Crystal  Symmetry  System  measured  Method  Remark  Result
Cd2HgSTe2  Imm2  -  -  DFT (LDA)  -  bulk modulus B0 51 GPa
Rb2TeSOF4  Cm  -  -  DFT-PBEsol  -  isotropic shear modulus μ (Hill approximation) 7.09 GPa; Hill-averaged Young's modulus 18.84 GPa; maximum phonon frequency at Γ (simulation cell) 788.5 1/cm; enthalpy of mixing ΔH_mix from the C2/m end members Rb2TeO2F4 and Rb2TeS2F4 11.84 meV/atom; Poisson's ratio (Voigt–Reuss–Hill average) 0.328; polycrystalline P-wave velocity 2.676 km/s
dolomite-type BaB2SnO6  -  (0001) biaxial strain, ε = -0.5%  -  DFT-r2SCAN  without LO-TO splitting  maximum zone-center phonon frequency (no LO-TO splitting) 1246 1/cm
Mg2SiO4  P-3m1  +0.5% biaxial strain in the (0001) plane  unstrained Mg2SiO4 (Pnma): optical gap 8.4 eV (optical absorption and reflectivity)  DFT-HSE06  -  calculated band gap 6.63 eV
Y2Ni2Te  P-6m2  (0001) biaxial strain, ε = -2%  -  DFT-PBEsol  -  frequency of the lowest Γ-point optical mode (negative values denote imaginary frequencies) 92.34 1/cm
B2 RhAl  Pm-3m  (111)-plane biaxial strain: +2%, cell clamped out of plane  -  PET-OMat-S (machine-learned potential)  -  frequency of the lowest Γ-point optical mode (negative values denote imaginary frequencies) 237.8 1/cm
RbNa2CuO2  I4/mmm  -  -  DFT-r2SCAN  -  theoretical density 3.728 g cm⁻³; mean distance to the closest neighbouring atom 2.188 angstrom; lattice constant a 4.586 angstrom; unit-cell parameter c 9.617 angstrom; mean bond length between the Rb site and its 22 nearest neighbours 3.418 angstrom
In4PSb3  R3m  -  -  r2SCAN+SOC  -  V/N 32.7 A^3/atom
Hg2Zn4S5Se  R3m  -  -  DFT-r2SCAN  -  electron effective mass 0.13 m_0
FeCuP  P4/nmm  -  -  r2SCAN+SOC  -  density of states within about 0.2 eV of the Fermi energy 0.446 states/eV per atom
TiWInC  P-6m2  -  -  DFT-PBEsol  -  electron-phonon resistivity at 300 K 38.9 μΩ·cm
La2Ru2GeSi  P4mm  external pressure of 4 GPa  -  DFT-HSE06  -  V/N 20.7 A^3/atom